[r2SCAN meta-GGA] Ta3AlC2 in P63/mmc, (0001) surface, slab: large: fluorine adsorption energy calculated with the r²SCAN functional = -2.416 eV
[HSE06 hybrid DFT] Sc2SnO5 in C2/c, No. 15: ε(0) = 11
[r2SCAN meta-GGA] ZrN in P6_3/mmc, No. 194: V/N = 12 Å³/atom; vs observed: ZrN (Fm-3m): volume = 11.99 Å³/atom (diffraction)
[HSE06 hybrid DFT] SrLa2SnO6 in R-3, No. 148: V/N = 16 Å³/atom
[r2SCAN+rVV10] hcp Cu in P63/mmc, (20-21) surface: vacuum work function = 4.7 eV; vs observed: Cu (Fm-3m): work function = 4.4 eV (solid, thermionic emission)
[HSE06 hybrid DFT] Sr6Ru3O14 in P3, No. 143: theoretical E_gap = 1.1 eV
[r2SCAN meta-GGA] Sr7Sn3O2 in Cmmm, No. 65, (010) slab: r2SCAN molecular adsorption energy of NH3 = -0.71 eV
[r2SCAN meta-GGA] Hf2Si in I4/mcm, No. 140, (103) slab: E_surf = 2.5 J m-2
[r2SCAN meta-GGA] Dy2Ta3Ge4 in P2_1/c, No. 14, (100) slab: vacuum work function = 4.2 eV
[the study of a defect (r2SCAN+rVV10, along one configuration coordinate)] alacranite (As8S9), Si_As center: FWHM of the defect emission band at 300 K = 0.40 eV, defect electron-phonon coupling strength (Huang-Rhys S) = 15.3
[r2SCAN meta-GGA] PtPb4 in Ccce, No. 68: specific surface energy of the easiest face in its most favourable termination = 0.23 J m-2, electron work function for the energetically most favorable surface orientation and termination = 3.79 eV
[r2SCAN meta-GGA] Pd4Au3In in I4/mmm, (114) surface (remark: on (114), next to In and Pd): Ea(O2(g) dissociative adsorption, r2SCAN) = 0.46 eV, r2SCAN activation energy for dissociation of adsorbed O2 = 0.942 eV, r2SCAN transition-state energy for O2 dissociation = 0.46 eV
[HSE06 hybrid DFT] CuAl3As2Se2 in P-4m2: theoretical E_gap = 2.0 eV
[r2SCAN meta-GGA] Pt2Cu5Ge in Pbam, neutral Cu vacancy: net magnetic moment of the vacancy supercell relative to the pristine supercell = 0.00 Bohr magnetons
[HSE06 hybrid DFT] Sm3AgSiS7 in P6_3, No. 173: formation energy per atom = -1.7 eV atom⁻¹
[r2SCAN meta-GGA] HfTi2N3 in P-3m1, No. 164: bulk modulus B = 277 GPa
[HSE06 hybrid DFT] olivine-type MgMnGeO4: largest local moment = 4.24 Bohr magnetons, μ_0M_s = 0.00 T, energy advantage of parallel spin alignment over the best alternative arrangement = -16 meV per magnetic atom
[HSE06 hybrid DFT] Mg16Hf7TcO32 in C2/m, No. 12: theoretical E_gap = 3.8 eV
[r2SCAN meta-GGA] Na2SiN2 in Ibam, No. 72: volumetric mass density = 2.74 g/cc, ΔE vs. competing phases = -27 meV atom⁻¹, cohesive energy of the solid = 4.06 eV atom⁻¹
[r2SCAN+rVV10] Ruddlesden–Popper Sr3Ti2O7 in I4/mmm, No. 139: net magnetization = 0.0 μB per atom
[HSE06 hybrid DFT] K2Sb4O11 in C2/m: theoretical E_gap = 3.9 eV
[r2SCAN+rVV10] melilite-type Sr2ZnGe2O7, (101) slab: electron affinity χ from a semilocal functional = 2.54 eV, IE (semilocal DFT) = 6.27 eV
[r2SCAN meta-GGA] Sn2GeO6 in P4_2/mnm, No. 136: bulk modulus B = 220 GPa
[evGW0] K2MgCl4 in I4/mmm, No. 139: theoretical E_gap = 8.7 eV